Computed values

- Sn$_2$CaSrO$_6$ [No. 121]: PBEsol volume per atom 13 Å^3/atom
- HgZnTe2 [R3m]: PBE volume per atom 33 Å^3/atom
- VTaNa$_2$O$_6$ [No. 146]: LDA volume per atom 11 Å^3/atom
- PbSnSi$_4$C$_5$Ge [No. 8]: PET-OMat-S (machine-learned potential) volume per atom 14 Å^3/atom
- CsGeCl$_3$ [No. 160]: SevenNet-0+D3(BJ) (machine-learned potential) volume per atom 30 Å^3/atom
- Fe3Pt6NiAg2 [C2/m]: MACE-MPA-0 (machine-learned potential) volume per atom 15 Å^3/atom
- FeB-type PtY: PET-MAD-S 1.6 (machine-learned potential) volume per atom 22 Å^3/atom
- Co$_3$Fe [No. 123]: CHGNet 0.3.0 (machine-learned potential) volume per atom 11 Å^3/atom
- Al$_6$Ni$_5$Pd [No. 12]: MACE-MPA-0 (machine-learned potential) volume per atom 12 Å^3/atom
- bcc Fe [Im-3m]: PBE volume per atom 11 Å^3/atom; vs experimental value: volume = 11.78 Å³/atom (298 K, diffraction)
- GaAlP2 [P3m1]: PBEsol volume per atom 20 Å^3/atom
- Ag$_2$Th [No. 191]: PBEsol volume per atom 22 Å^3/atom; vs experimental value: volume = 22.65 Å³/atom (diffraction)
- AuW$_3$ [No. 225]: PET-OMat-S (machine-learned potential) volume per atom 17 Å^3/atom
- Sn$_2$ZrHf$_3$O$_2$ [No. 5]: PBEsol volume per atom 19 Å^3/atom
- α-quartz SiO2 [P3121]: MACE-MPA-0 (machine-learned potential) volume per atom 13 Å^3/atom; vs experimental value: volume = 12.56 Å³/atom (diffraction)
- CrMo$_3$N$_4$ [No. 187]: PBE (remark: doubtful) volume per atom 10 Å^3/atom
- ZnMgSi$_2$O$_6$ [No. 146]: MACE-MPA-0 (machine-learned potential) volume per atom 9 Å^3/atom
- Ti$_2$CO$_2$ [No. 119]: MACE-MPA-0+D3(BJ) (machine-learned potential) (remark: doubtful: it relaxed to a cell whose proportions differ from the given one's by over 8%) volume per atom 12 Å^3/atom
- Ti$_2$ZrN$_3$ [No. 164]: PBEsol volume per atom 10 Å^3/atom
- Mg3CdO4 [Pm-3m]: MACE-MPA-0 (machine-learned potential) volume per atom 11 Å^3/atom
- Hf$_2$GeSiO$_8$ [No. 82]: r2SCAN+D3(BJ) volume per atom 10 Å^3/atom
- wurtzite GaSb [No. 186]: SevenNet-0 (machine-learned potential) volume per atom 30 Å^3/atom
- Pt$_2$Pd$_4$La$_9$ [No. 1]: r2SCAN volume per atom 28 Å^3/atom
- FeNaAs [No. 129]: PET-MAD-S 1.6 (machine-learned potential) volume per atom 17 Å^3/atom
- SnZr$_2$GeSi$_2$N$_8$ [No. 6]: PET-OMat-S (machine-learned potential) volume per atom 14 Å^3/atom
- Y2Sc2AlN5 [Cm]: PBEsol volume per atom 12 Å^3/atom
- ScGaAl2P4 [P4/mmm]: SevenNet-0 (machine-learned potential) volume per atom 17 Å^3/atom
- CdZn$_2$Mg$_3$S$_3$Se$_3$ [No. 157]: PBEsol volume per atom 23 Å^3/atom
- CdPb3O4 [P4mm]: PET-MAD-S 1.6+D3(BJ) (machine-learned potential) volume per atom 19 Å^3/atom
- WZrSi$_4$ [No. 22]: PET-MAD-S 1.6 (machine-learned potential) volume per atom 15 Å^3/atom
- ordered GaTe$_{0.5}$Se$_{0.5}$ [No. 160]: PET-OMat-S+D3(BJ) (machine-learned potential) volume per atom 27 Å^3/atom
- Cu$_2$AgNi [No. 119]: PBEsol volume per atom 12 Å^3/atom